First-principles data

With HSE06@PBE, we obtain for YGa2AlN4 in Pm (+0.8% uniaxial strain along [100]) a calculated E_g^dir of 3.098 eV.

With PBEsol, we obtain for Li2NiAlO4 in C2/m (-3% biaxial strain in the (001) plane) a total magnetic moment per atom of 0.1 μB/atom.

With SevenNet-0 (machine-learned potential), we obtain for ordered Ga0.5Al1.5Se3 in Cm an atomic volume of 23 Å³ per atom.

With PBE, we obtain for Cd2MgTe3 in I-4m2 a ρ of 4.946 g cm⁻³, a nearest-neighbor distance averaged over all atoms of 2.835 Å, an a-axis lattice constant of 4.653 Å, a c-axis lattice parameter of 19.60 Å and an average Mg-site bond length (4 nearest neighbors) of 2.817 Å.

Calculations on hexagonal Pd2Ge (+3% biaxial strain in the (0001) plane, other dimensions held) with PET-OMAD-S (machine-learned potential) yield a strain energy E_s of 28.00 meV atom⁻¹ and an average in-plane stress (σ_xx + σ_yy)/2 (tensile > 0) of 9.506 GPa.

With MACE-MPA-0 (machine-learned potential), we obtain for CaPbSn2O6 in Amm2 a softest optical mode frequency at q = 0 (negative if unstable) of -28.46 1/cm.

Calculations on spinel cobalt(II) chromite in Fd-3m (-2.4% biaxial strain in the (001) plane) with MACE-MPA-0 (machine-learned potential) yield an atomic volume of 10 Å³ per atom. Experimentally, unstrained CoCr2O4 (Fd-3m) has a volume of 10.34 Å³/atom (diffraction).

With PW91, we obtain for GePbCSn in P3m1 (at 4 GPa) a density of states N(E) averaged over approximately E_F ± 0.2 eV of 0.286 states/eV per atom.

Calculations on Cu4O3 in I41/amd (+3.6% biaxial strain in the (001) plane) with LDA yield a density of states N(E) averaged over approximately E_F ± 0.4 eV of 0.472 states/eV per atom, a spin polarization near E_F of 2.01 %, a largest single-site spin moment (m_max) of 0.139 μ_B, a strain energy E_s of 8.905 meV atom⁻¹ and an average in-plane stress (σ_xx + σ_yy)/2 (tensile > 0) of 4.115 GPa. When Cu4O3 (I41/amd) is measured, the ordered moment is 0.46 μB (for Cu, on Cu²⁺, the only magnetic site, by neutron diffraction, on a natural single crystal).

With PBE, we obtain for TbSmFe2B8 in I4/mmm a ΔE_f of -0.5 eV atom⁻¹.

With HSE06@PBE, we obtain for AlBN2 in Pmc21 (+3% uniaxial strain along [100], other dimensions held) a calculated E_g of 5.7 eV.

Calculations on AgPd6AuSn4 in P-3m1 with r²SCAN (remark: doubtful) yield a density of states N(E) averaged over approximately E_F ± 0.4 eV of 0.319 states/eV per atom.

Calculations on a 2D slab of Ga3Te2Se (+3% biaxial strain in its plane) with LDA yield a calculated E_g^dir of 1.325 eV.

With rVV10, we obtain for In4AlP5 in Imm2 (-1.6% biaxial strain in the (100) plane) an electron effective mass of 0.07 m_e.

With PBEsol, we obtain for alpha-gallium sesquioxide in R-3c (+0.8% biaxial strain in the (0001) plane) a harmonic mean of the directional hole effective masses of 1.436 m_e, a strain energy E_s of 1.656 meV atom⁻¹ and an average in-plane stress (σ_xx + σ_yy)/2 (tensile > 0) of 3.638 GPa.

Calculations on CoNiGeSi in P21 (-1.5% biaxial strain in the (010) plane) with SevenNet-0 (machine-learned potential) yield an atomic volume of 12 Å³ per atom.

Calculations on Ta2WNbSe8 in P3m1 with PBE yield a calculated E_g of 0.0 eV.

With SevenNet-l3i5 (machine-learned potential), we obtain for ordered Sn0.5Si0.5O2 in Cmmm (-3% biaxial strain in the (001) plane) an atomic volume of 10 Å³ per atom.

With PBEsol, we obtain for BaMnAu2 in P4/mmm (+0.5% biaxial strain in the (110) plane) an atomic volume of 22 Å³ per atom.

Calculations on zinc-blende ZnSe in F-43m with r2SCAN+D3(BJ) yield an atomic volume of 22 Å³ per atom. In the lab, it shows a volume of 22.76 Å³/atom (diffraction).

Calculations on TiWRuAl2 in I4mm (+2% uniaxial strain along [100]) with r²SCAN yield a density of states N(E) averaged over approximately E_F ± 0.2 eV of 0.687 states/eV per atom and a uniaxial tensile stress (negative in compression) of 2.373 GPa.

With CHGNet 0.3.0 (machine-learned potential), we obtain for SrAl2Se4 in Cccm an atomic volume of 27 Å³ per atom.

Calculations on TiW2MoS8 in P3m1 (+3% uniaxial strain along [11-20]) with PBE+D3(BJ) yield a density of states N(E) averaged over approximately E_F ± 0.4 eV of 0.137 states/eV per atom, a strain energy E_s of 8.948 meV atom⁻¹ and a uniaxial tensile stress (negative in compression) of 5.443 GPa.

Calculations on Mg2Zn5O7 in Cm (+2.4% biaxial strain in the (001) plane, other dimensions held) with PBEsol yield a harmonic mean of the directional hole effective masses of 0.610 m_e, a strain energy E_s of 12.27 meV atom⁻¹ and an average in-plane stress (σ_xx + σ_yy)/2 (tensile > 0) of 6.902 GPa.